DFT results

BEuPt4 (P6/mmm) by PBE+U → maximum spin magnetic moment on a single atom 6.700 μ_B
Lu4Mn3O12 (I4/mmm) by PBE+U → maximum spin magnetic moment on a single atom 3.030 μ_B
Gd2RuMnO6 (Fm-3m) by HSE03 → maximum spin magnetic moment on a single atom 6.963 μ_B
α-Cr2O3, P = 5 GPa by PBE → maximum spin magnetic moment on a single atom 2.498 μ_B [lab value: Cr2O3 (corundum, R-3c) at ambient pressure: ordered moment = 2.8 μB (for Cr, neutron diffraction)]
LiNi6O13Ti2 (R-3) by PBE+U → maximum spin magnetic moment on a single atom 1.510 μ_B
grattarolaite (Fe3O7P) (R3m), +2.4% biaxial strain parallel to (0001) by PBE (remark: not the ground state) → maximum spin magnetic moment on a single atom 3.993 μ_B, mean biaxial stress (tension positive) 3.956 GPa [lab value: unstrained Fe3O7P (rhombohedral, non-centrosymmetric, R3m): ordered moment = 4.3 μB (powder, for Fe)]
Li5Mn3P4O16 (Pm) by r²SCAN → maximum spin magnetic moment on a single atom 4.500 μ_B
rutile-type F2Ni, +1.6% biaxial strain parallel to (001) by r²SCAN → maximum spin magnetic moment on a single atom 1.708 μ_B, total energy per atom referenced to zero strain 3.139 meV/atom, mean biaxial stress (tension positive) 2.803 GPa [lab value: unstrained F2Ni (rutile, P42/mnm): ordered moment = 2 μB (for Ni)]
As2MnO6 (P-31m) by PBE → maximum spin magnetic moment on a single atom 4.519 μ_B
Al2GeNi9 (P4/mmm), +2.25% biaxial strain parallel to (100) by PBEsol → maximum spin magnetic moment on a single atom 0.212 μ_B, total energy per atom referenced to zero strain 7.410 meV/atom
CoFe2Mo3O12 (Cmm2) by PBE+U → maximum spin magnetic moment on a single atom 4.300 μ_B
HfVSe4 (P2/m) by PBEsol → maximum spin magnetic moment on a single atom 1.539 μ_B
FeMn2O8V2 (Cmce) by r²SCAN → maximum spin magnetic moment on a single atom 4.450 μ_B
NaO6SrV2 (P4/mmm) by r²SCAN → maximum spin magnetic moment on a single atom 0.560 μ_B
Ni4SnO8 (R-3m) by PBE+U → maximum spin magnetic moment on a single atom 1.790 μ_B
Mn2Na5Ni5O12 (C2) by r²SCAN → maximum spin magnetic moment on a single atom 3.020 μ_B
Cu9GdMg2 (P63/mmc) by PBE+U → maximum spin magnetic moment on a single atom 6.930 μ_B
La2NiO6Si (P-1) by HSEsol → maximum spin magnetic moment on a single atom 1.718 μ_B
Al4Ce (I4/mmm) by PBE → maximum spin magnetic moment on a single atom 0.614 μ_B
hübnerite (MnO4W), +4.5% biaxial strain parallel to (100) by PBE → maximum spin magnetic moment on a single atom 4.466 μ_B [lab value: unstrained MnO4W (P2/c): ordered moment = 4.42 μB (for Mn)]
perovskite CrLuO3 by PBE0 (remark: not the ground state) → maximum spin magnetic moment on a single atom 2.421 μ_B [lab value: ordered moment = 2.5 μB (orthorhombic perovskite, for Cr, neutron diffraction)]
F6K3Mo (Fm-3m) by LDA → maximum spin magnetic moment on a single atom 2.357 μ_B
EuGe2Pd2 (P4/nmm), +0.75% biaxial strain parallel to (110) by PBE → maximum spin magnetic moment on a single atom 6.490 μ_B, total energy per atom referenced to zero strain 0.659 meV/atom, mean biaxial stress (tension positive) 0.786 GPa
Fe2Li6Na8O9 (P1) by PBE+U → maximum spin magnetic moment on a single atom 3.670 μ_B